Simulation summary

compound & space group & theory & bulk modulus B0 [GPa] & lab value \\
\hline
lithium zirconium aluminum boride (Li₂ZrAlB₈) & #191 & r²SCAN & 128 & - \\
NaCaTiTaO₆ & #7 & r²SCAN & 161 & - \\
Cu₈ZnCoTa₆O₂₄ & #148 & r2SCAN+U & 202 & - \\
M-GdNbO₄ & - & r²SCAN & 143 & bulk modulus 164 GPa (powder, high-pressure X-ray diffraction) \\
rock-salt ScSe & - & r²SCAN & 89 & - \\
KSbO3 & R-3 & r²SCAN & 77 & - \\
Be3P2 & P-421m & r2SCAN+rVV10 & 100 & - \\
manganese scandium zirconium nitride (MnSc₄Zr₃N₈) & #166 & r²SCAN & 225 & - \\
MoRu₃Os₄ intermetallic & #187 & r²SCAN & 373 & - \\
Ti₄AlSiN₂ & #51 & r²SCAN & 181 & - \\
Co₃BO₆ & #62 & r²SCAN & 232 & - \\
Ni₄Ge₅Te₃ & #2 & r²SCAN & 98 & - \\
SrB₂O₄ & #5 & r²SCAN & 75 & - \\
Cs₄CdGa₁₂Sb₆P₄ & #8 & r²SCAN & 50 & - \\
Li₅Ga₂Al₂ intermetallic & #164 & GGA-PBEsol & 43 & - \\
calcium lanthanum tantalum nitride (CaLa₂Ta₂N₆) & #139 & r²SCAN & 146 & - \\
cadmium manganese iron oxide (CdMnFe₄O₈) & #216 & r2SCAN+U & 172 & - \\
zinc-blende GeC & - & r2SCAN+rVV10 & 193 & - \\
sodium silver aluminum silicide (NaAgAl₃Si) & #129 & r²SCAN & 58 & - \\
iron niobium oxide (FeNb₁₁O₁₂) & #139 & r2SCAN+U & 245 & - \\
PbSnGeTe₃ & #8 & r2SCAN+rVV10 & 34 & - \\
PdCuAl₃ intermetallic & #63 & r²SCAN & 129 & - \\
calcium scandium ruthenium hydride (CaScRuH₆) & #216 & r²SCAN & 75 & - \\
CaHf3S6 & C2/m & r2SCAN+rVV10 & 57 & - \\
MgGe2Te2 & P-3m1 & r2SCAN+rVV10 & 49 & - \\
Te₈S & #5 & r²SCAN & 16 & - \\
Sc4O5 & I4/m & r²SCAN & 171 & - \\
hafnium mercury carbide (Hf₂HgC) & #166 & r²SCAN & 144 & - \\
ZnAlSbTe & #160 & r2SCAN+rVV10 & 54 & - \\
calcium manganese aluminum fluoride (CaMnAlF₇) & #10 & GGA-PBEsol & 65 & - \\
tungsten aluminum germanide (WAlGe) & #153 & GGA-PBEsol & 189 & - \\
Ba5Co2N4 & P4/ncc & r²SCAN & 45 & - \\